Simulation summary

Q: What does DFT (r2SCAN) give for yttrium diboride (YB₂) (I4/mmm) (lattice fixed to that of YC₂)?
A: The density of states within about 0.2 eV of the Fermi level is 0.436 states/eV per atom and the mean Fermi velocity is 6.371 10⁵ m/s.

Task: estimate the DFT (PBEsol) result for InAl₂BN₄ (P4̄2m) (remark: without LO-TO splitting).
Answer: highest zone-center phonon 731 cm⁻¹

Q: What does DFT (PBEsol) give for CoMoF6 (R-3) (remark: not the ground state; doubtful)?
A: The volume is 13.8 Å³ per atom.

Task: estimate the rev-vdW-DF2 result for CaLa₂AgAl₃Ge₂ (Amm2).
Answer: formation energy -0.57 eV per atom

Task: estimate the HSEsol result for NiPt₂ (I4/mmm).
Answer: volume 13.7 Å³ per atom

Q: What does DFT (r2SCAN) give for Ba₂CaZnO₄ (Cmmm)?
A: The formation energy is -2.27 eV per atom.

Task: estimate the mBEEF result for Li2Ni3Si (R-3m).
Answer: formation energy -0.32 eV per atom

Q: What does SCAN give for Y₂GaAlN₄ (I4̄) (lattice fixed to that of In₂GaAlN₄)?
A: The electron effective mass is 0.76 electron masses.

Task: estimate the PET-OMat-S (machine-learned potential) result for Ca2IrCuN2 (Pmmm).
Answer: shear modulus (Hill average) 49.47 GPa, Young's modulus (Hill average) 128.0 GPa, Poisson's ratio (Hill average) 0.294, longitudinal speed of sound in a polycrystal 5.234 km/s, transverse speed of sound in a polycrystal 2.826 km/s and elastic Debye temperature 370.7 K

Q: What does SOGGA give for WAlSe2S2 (Cmmm)?
A: The density of states within about 0.4 eV of the Fermi level is 0.549 states/eV per atom and the highest zone-centre vibration of the computed cell is 432.1 cm⁻¹.

Q: What does DFT (PBEsol) give for BaIn₂ (Imma) (-1.5% (001) biaxial strain)?
A: The lowest optical phonon at the zone centre (negative if imaginary) is 61.36 cm⁻¹.

Task: estimate the DFT (PBEsol) result for TaVSi₂As₂ (P4mm) (remark: doubtful).
Answer: phonon-limited resistivity at 300 K 48.5 μΩ cm

Q: What does r2SCAN+D3(BJ) give for calcium orthovanadate (Ca₃V₂O₈) (C2/m)?
A: The formation energy is -3.10 eV per atom.
When Ca3V2O8 (R3c) is measured, the formation enthalpy is -3780 kJ/mol (298 K, thermochemical tables).

Q: What does DFT (r2SCAN) give for CoIn (Pm3̄m)?
A: The density is 9.607 g/cm³, the mean distance to the nearest neighbour is 2.692 Å, the lattice constant a is 3.108 Å and the mean distance from the Co site to its 8 nearest neighbours is 2.692 Å.

Task: estimate the CAM-B3LYP result for CdBe₄S₂Se₃ (Imm2).
Answer: calculated band gap 6.04 eV

Q: What does DFT (PBEsol) give for Mo₂PtAu (Cmmm)?
A: The bulk modulus is 272 GPa.

Q: What does DFT (PBEsol) give for GaAsS3Se (P1)?
A: The static dielectric constant is 11.3.

Q: What does SevenNet-0 (machine-learned potential) give for LuScAu₂O₆ (P2/m)?
A: The lowest optical phonon at the zone centre (negative if imaginary) is 58.58 cm⁻¹.

Q: What does DFT (PBEsol) give for Cu₂Ga₂STe₃ (C2) (+1% (001) biaxial strain)?
A: The volume is 24.6 Å³ per atom.

Task: estimate the hybrid DFT (HSE06) result for HfIrCu (Cmcm).
Answer: density of states within about 0.2 eV of the Fermi level 0.465 states/eV per atom, shear modulus (Hill average) 63.02 GPa, Young's modulus (Hill average) 170.1 GPa, Poisson's ratio (Hill average) 0.350, longitudinal speed of sound in a polycrystal 4.284 km/s and transverse speed of sound in a polycrystal 2.060 km/s

Q: What does DFT (PBEsol) give for CsNCO (R3m)?
A: The bulk modulus is 14 GPa.

Task: estimate the r2SCAN+D3(BJ)-ATM result for LaScGeO₅ (C2/c).
Answer: mean electronic relative permittivity 3.859 and long-wavelength refractive index (mean over directions) 1.964

Task: estimate the WC result for HfSiO4 (I41/amd) (+2% biaxial strain in the (100) plane, other dimensions held).
Answer: energy relative to the unstrained cell 15.63 meV/atom and mean in-plane stress, positive in tension 11.14 GPa

Q: What does PET-OMat-S+D3(BJ) (machine-learned potential) give for GaPSSe3 (P1) (remark: without LO-TO splitting)?
A: The highest zone-center phonon is 494 cm⁻¹.

Q: What does SCAN0 give for Na2BrCl (P4/nmm) (2 + 2 superlattice)?
A: The calculated band gap is 6.87 eV.

Task: estimate the DFT (r2SCAN) result for KNa₂TlBrCl₃ (Pm) (-1.5% (001) biaxial strain).
Answer: energy relative to the unstrained cell 1.204 meV/atom and mean in-plane stress, positive in tension -0.467 GPa

Q: What does optB88-vdW give for Ag₂AsPN₄ (I4̄)?
A: The shear modulus (Hill average) is 56.79 GPa, the Young's modulus (Hill average) is 150.6 GPa, the highest zone-centre vibration of the computed cell is 879.2 cm⁻¹, the energy of mixing from AgPN2 and AgAsN2 in the I-42d structure is 6.774 meV/atom, the Poisson's ratio (Hill average) is 0.326 and the longitudinal speed of sound in a polycrystal is 5.883 km/s.

Task: estimate the DD-PBE0 result for In₂Al₂AsSb₃ (P4̄m2).
Answer: calculated band gap 0.69 eV

Task: estimate the DFT (PBEsol) result for Ca₂LaTaO₆ (R3̄) (-1.6% (0001) biaxial strain).
Answer: lowest optical phonon at the zone centre (negative if imaginary) 116.5 cm⁻¹, mean electronic relative permittivity 4.437, long-wavelength refractive index (mean over directions) 2.106 and birefringence (extraordinary less ordinary index) 0.010

Q: What does DFT (LDA) give for Ga3AlN3Sb (P3m1)?
A: The volume is 14.7 Å³ per atom.

Q: What does SG4 give for Ag4In (I4/m)?
A: The formation energy is -0.06 eV per atom.

Q: What does r2SCAN+D3(BJ)-ATM give for CsRbLiBi (P21/m) (remark: doubtful)?
A: The mean electronic relative permittivity is 6.201 and the long-wavelength refractive index (mean over directions) is 2.490.